Simulation summary

Task: estimate the r2SCAN+D3(BJ)-ATM result for MgZnHgTe3 (No. 20) (remark: doubtful: it includes the strain energy of another functional's geometry).
Answer: formation energy -0.57 eV per atom

Task: estimate the DFT-r2SCAN result for CdMg2Bi2 (P-3m1).
Answer: formation energy -0.15 eV per atom

Q: What does PET-OMat-S (machine-learned potential) give for YAlN2 (No. 156)?
A: The formation energy is -1.27 eV per atom.

Task: estimate the DFT (LDA) result for ordered NbS1.5Se0.5 (No. 187) (15% unlike-species pairs, P-6m2 ordering) (remark: doubtful: it includes the strain energy of another functional's geometry).
Answer: formation energy -1.28 eV per atom

Task: estimate the DFT (LDA) result for Cu3In2AlO6 (C2/m).
Answer: formation energy -1.67 eV per atom

Q: What does MACE-MPA-0 (machine-learned potential) give for Mn2PtZn (No. 99) (remark: not the ground state; doubtful: it relaxed to a cell whose proportions differ from the given one's by over 8%)?
A: The formation energy is -0.20 eV per atom.

Q: What does DFT-r2SCAN give for Mn3SnC (No. 166) (remark: doubtful: it includes the strain energy of another functional's geometry)?
A: The formation energy is -0.07 eV per atom.

Task: estimate the DFT-PBE result for B2 CoFe (No. 221) (remark: doubtful: it includes the strain energy of another functional's geometry).
Answer: formation energy -0.05 eV per atom

Task: estimate the SCAN result for MgCd4Se3Te2 (No. 160) (remark: doubtful: it includes the strain energy of another functional's geometry).
Answer: formation energy -0.72 eV per atom

Task: estimate the DFT-PBEsol result for ilmenite CdSnO3 (No. 148).
Answer: formation energy -1.52 eV per atom

Q: What does DFT-PBE give for ScAl2InO6 (No. 146)?
A: The formation energy is -2.73 eV per atom.

Q: What does PW91 give for HfTaCN (No. 123)?
A: The formation energy is -1.17 eV per atom.

Task: estimate the TPSS result for ZrRuSi (No. 189) (remark: doubtful: it includes the strain energy of another functional's geometry).
Answer: formation energy -0.98 eV per atom

Task: estimate the r2SCAN+rVV10 result for W3TaSe6Te2 (Pmm2) (remark: doubtful: it includes the strain energy of another functional's geometry).
Answer: formation energy -0.52 eV per atom

As measured, FePt (P4/mmm) has a formation enthalpy of -45.9 kJ/mol (give or take 0.02).
Task: estimate the DFT (LDA) result for FePt (No. 221) (remark: not the ground state).
Answer: formation energy 0.06 eV per atom

Q: What does DFT-PBEsol give for Li2ScTaRh4 (No. 166) (remark: doubtful: it includes the strain energy of another functional's geometry)?
A: The formation energy is -0.54 eV per atom.

Task: estimate the DFT-PBE result for NdCo2GaAl2 (No. 63).
Answer: formation energy -0.47 eV per atom

Q: What does LAK give for Au2InSn2Sb (No. 115) (remark: doubtful: it includes the strain energy of another functional's geometry)?
A: The formation energy is 0.07 eV per atom.

Task: estimate the DFT-PBE result for LuGa2AlO6 (R3).
Answer: formation energy -2.53 eV per atom

In experiments on MgTiO3 (R-3), the formation enthalpy is -1572 kJ/mol, or -3.258 eV/atom (powder, 298 K, quoted from thermochemical tables).
Q: What does DFT (LDA) give for MgTiO3 (No. 99)?
A: The formation energy is -3.04 eV per atom.

Task: estimate the DFT-PBEsol result for In2Al2PBi3 (No. 25).
Answer: formation energy 0.01 eV per atom

Task: estimate the DFT-PBEsol result for Pb2TiTaO6 (No. 87).
Answer: formation energy -2.31 eV per atom

Q: What does DFT-PBEsol give for GaNbC2 (No. 186)?
A: The formation energy is 0.36 eV per atom.

Task: estimate the DFT-PBE result for MgZnSSe (No. 156).
Answer: formation energy -1.05 eV per atom